Simulation summary

wurtzite cadmium telluride(10-10) surface, 12.1 Å slab | HSE06 | ionization potential: 5.8 eV [measured: CdTe (F-43m): ionisation energy = 5.78 eV]
SnGeO4(010) surface in P2_12_12, 5.1 Å slab | PBE | ionization potential: 7.4 eV
PbF2 in Fm-3m, (111) surface, 6.8 Å film | HSE06@PBE | ionization potential: 7.5 eV
C (carbon), Si at a substitutional site (SiC) in a sheet, 1 of 32 replaced | PBEsol (remark: doubtful) | ionization potential: 4.5 eV
Cu2CdTiS4(100) surface in I-42m, 13.6 Å slab | PBE | ionization potential: 6.2 eV
CdHg2Te3, (010) film, about 14 Å thick ({110} on the underlying cubic axes), with Se for the outermost Te | RPBE | ionization potential: 5.1 eV
corundum-type indium(III) oxide(0001) surface in R-3c, 7.4 Å slab | PBEsol | ionization potential: 6.6 eV [measured: In2O3 (Ia-3): ionisation energy = 8.15 eV]
InGaAs2(11-20) surface in P3m1, 4.1 Å slab | r2SCAN | ionization potential: 5.7 eV
Sb4Se3Te3 in C2/m, 2D slab, 2-layer stack | rev-vdW-DF2 | ionization potential: 5.2 eV
Cd3SSeTe(100) surface in Imm2, 6.6 Å slab | PBEsol+D3(BJ) | ionization potential: 5.4 eV
Rb2O (rubidium monoxide) in R-3m, (11-20) face, 10.7 Å slab | r2SCAN | ionization potential: 2.1 eV
InGaAsSb in R3m, (11-20) surface, 8.8 Å film | LDA | ionization potential: 4.8 eV
SiS2 (silicon disulfide) in P2_1/c, 2D slab, 1 layer thick | HSE06@PBE | ionization potential: 7.2 eV
AlGaAs2(010) surface in Cm, 4.0 Å slab | LDA | ionization potential: 5.8 eV
RbInS2(110) surface in I-42d, 10.4 Å slab | vdW-DF-C09 | ionization potential: 5.0 eV
zinc-blende gallium antimonide(110) surface, 13.2 Å slab | PBE | ionization potential: 4.5 eV [measured: ionisation energy = 4.91 eV ((110) face)]